Simulation summary

- A15 Ta3Au, (211) slab: r²SCAN E_surf 2.4 J/m²
- tetragonal Ti2ReB2 [P4/mbm], (201) slab: RPBE O adsorption energy (RPBE) -1.957 eV
- orthorhombic Ag5Hg [Cmmm], (131) slab: r2SCAN+rVV10 workfunction 4.5 eV
- Sr3Ga2O6 [R-3c], pH: 7: a Pourbaix diagram (r2SCAN, with tabulated energies of ions and oxides) ΔG_pbx (pH 7, 1.23 V) 0.48 eV per atom, fraction of non-O, non-H atoms dissolved or released as gas at pH 7 and 1.23 V 60 %, PBR based on oxygen-containing solid products (pH 7, 1.23 V) 0.3